- trigonal InGaP2 (P3m1): PBEsol volume 23 Å³/atom
- W2GeSiO8 (Pmmm): PET-MAD-S 1.6 (machine-learned potential) volume 10 Å³/atom
- orthorhombic FeGe2 (iron digermanide) (Fmmm), +2% equibiaxial strain in (001): CHGNet 0.3.0 (machine-learned potential) volume 15 Å³/atom
- monoclinic InGaAl2O6 (Cm): SevenNet-0 (machine-learned potential) volume 11 Å³/atom
- monoclinic ScInGaAlN4 (Pm): PET-OMAD-S (machine-learned potential) volume 13 Å³/atom
- orthorhombic Zn5SeTe4 (Imm2), +0.75% equibiaxial strain in (001): Stillinger-Weber (force field) volume 27 Å³/atom
- monoclinic PdPtBr4 (Pc): LDA volume 24 Å³/atom
- orthorhombic MgZn3O4 (Pmm2): PET-OMat-S (machine-learned potential) volume 12 Å³/atom
- Rb2MnSe2 (Ibam): PBE volume 34 Å³/atom [observed: volume = 33.13 Å³/atom (diffraction)]
- Cs2Tl2Br3Cl3 (Fmm2), +1.6% uniaxial strain along [010]: PBEsol volume 36 Å³/atom
- rock-salt ZrN (Fm-3m): PBE volume 12 Å³/atom [observed: volume = 11.99 Å³/atom (diffraction)]
- Cr3Nb2WN6 (Cmmm): PET-OMat-S (machine-learned potential) volume 10 Å³/atom
- fluorite-type PtGa2 (Fm-3m): MACE-MPA-0 (machine-learned potential) volume 18 Å³/atom [observed: volume = 17.21 Å³/atom (diffraction)]
- orthorhombic Ti3VSi4 (Pmmm), uniaxially strained by -1.2% along [100]: PBEsol volume 14 Å³/atom
- hexagonal Ga3Ge (P6_3/mmc): MACE-MPA-0 (machine-learned potential) volume 19 Å³/atom
- gamma-TiCu (P4/nmm), at 2 GPa: PET-OMAD-S (machine-learned potential) volume 14 Å³/atom [observed: TiCu (P4/nmm) at ambient pressure: volume = 14.22 Å³/atom (diffraction)]